DFT results

At the HSE12s level, RuN2 (Pnnm) (+4.5% uniaxial strain along [001]) shows a computed bandgap energy of 0.00 eV.
As measured, SiC (α, P63mc) has a band gap of 3.0 eV (300 K, indirect). According to hybrid DFT (HSE06), SiC (silicon carbide) (P-6m2) has a computed bandgap energy of 2.62 eV.
According to HISS, Zr2PdN (P63/mmc) has a computed bandgap energy of 0.00 eV.
According to DD-RSH-CAM, BaRhO6I (P312) has a computed bandgap energy of 4.93 eV.
According to DFT (PBEsol), Hf8Pd (I4/mmm) (at 3 GPa) has a computed bandgap energy of 0.00 eV.
According to BEEF-vdW, TaNi3 (Fmmm) has a computed bandgap energy of 0.00 eV.
Experimentally, unstrained CoPt (phase not stated) has a band gap of 0 eV (metallic, no gap). At the DFT (PBEsol) level, L10 CoPt (P4/mmm) (-1.2% uniaxial strain along [110]) shows a computed bandgap energy of 0.00 eV.
According to hybrid DFT (HSE06), Rb2LiAlF6 (P-3m1) (-2% biaxial strain in the (11-20) plane) has a computed bandgap energy of 9.32 eV.
According to DFT (LDA), Hf8Fe3Ni (P422) has a computed bandgap energy of 0.00 eV.
At the OFR2 level, Nb6IrNi (Pm-3) shows a computed bandgap energy of 0.00 eV.
At the r2SCAN50 level, Cs2AgAuTe2 (P-6m2) shows a computed bandgap energy of 2.65 eV.
At the hybrid DFT (HSE06) level, Ca6Se5 (C2/m) shows a computed bandgap energy of 0.93 eV.
According to optB86b-vdW, Cs4AuHCl2 (P2/m) (+1.5% uniaxial strain along [010]) has a computed bandgap energy of 2.28 eV.
At the hybrid DFT (HSE06) level, GeNb3C3Sn (Amm2) shows a computed bandgap energy of 0.00 eV.
At the DD-r2SCANH+SOC level, LaHfSbO6 (P312) shows a computed bandgap energy of 6.43 eV.
According to B1WC, Al5P4As (R3m) (on the lattice of Ga5P4As) has a computed bandgap energy of 2.07 eV.
At the HSE06+D3(BJ) level, Hf2ZrS2Se4 (C2/m) shows a computed bandgap energy of 0.92 eV.
At the GW (G0W0@HSE06) level, CaCuTeF (P4/nmm) (+1.5% biaxial strain in the (001) plane) shows a computed bandgap energy of 2.78 eV.
According to optB86b-vdW+SOC, VAuGa (P-62m) (remark: not the ground state) has a computed bandgap energy of 0.00 eV.
According to DFT (r2SCAN), Cd4Hg2Se2Te3S (C2) has a computed bandgap energy of 0.49 eV.
In the lab, Ge0.75Sn0.25S (Pnma) shows a band gap of 1.4 eV (nanostructure, diffuse reflectance). At the GW (G0W0@HSE06) level, SnGe3S4 (Pm) (+1.2% biaxial strain in the (001) plane) shows a computed bandgap energy of 1.76 eV.
According to evGW0@r2SCAN, calcium titanate-type magnesium aluminate has a computed bandgap energy of 8.65 eV.
Experimentally, Te (P3121) at ambient pressure has a band gap of 0.33 eV (298 K). According to DFT (PBEsol), Te (tellurium) (R-3) (at 1.5 GPa) has a computed bandgap energy of 0.00 eV.
At the SCAN level, BaMgSbF (P4/nmm) shows a computed bandgap energy of 1.51 eV.